* thortveitite-type Mg2As2O7 (C2/m), +2% uniaxial strain along [010], other dimensions held: DFT (r2SCAN) electron band mass 0.41 m_e
* C6H2B2Br2Se4 (P-1), constrained to the C6H2B2Cl2Se4 lattice: rev-vdW-DF2 electron band mass 1.56 m_e
* C7H6N2 (P21), at 2 GPa: rVV10 electron band mass 2.67 m_e
* Ga2Al4P3Sb3 (P-4m2), -3.6% (001) biaxial strain, out-of-plane dimension fixed: DFT-PBEsol (remark: doubtful: the gap is so narrow that the bands may be inverted) electron band mass 0.26 m_e
* Mo2VReS8 (Imm2), under biaxial strain of -1.2% in the (010) plane: rev-vdW-DF2 (remark: doubtful) electron band mass 0.68 m_e
* ordered In0.5Ga0.5P (P3m1), under biaxial strain of +3% in the (0001) plane: GLLB-SC electron band mass 0.18 m_e [experimental value: In0.5Ga0.5P (alloy, F-43m): electron mass 0.092 m_e (film, optically detected cyclotron resonance)]
* C5H4N2O2 (P21/m): r²SCAN+D3(BJ) (remark: doubtful) electron band mass 2.96 m_e
* ordered MgTe0.375Se0.625 (Cm): rVV10 electron band mass 0.19 m_e
* Ga2BPAs2 (Imm2), +3% biaxial strain in the (001) plane: hybrid DFT (HSE06) electron band mass 0.30 m_e
* RbScGaF7 (Imma): DFT-PBEsol electron band mass 0.72 m_e
* C5H6N2S5 (P-1): r²SCAN+D3(BJ)-ATM electron band mass 1.29 m_e
* MgSiS3 (C2/c): DFT (r2SCAN) electron band mass 0.43 m_e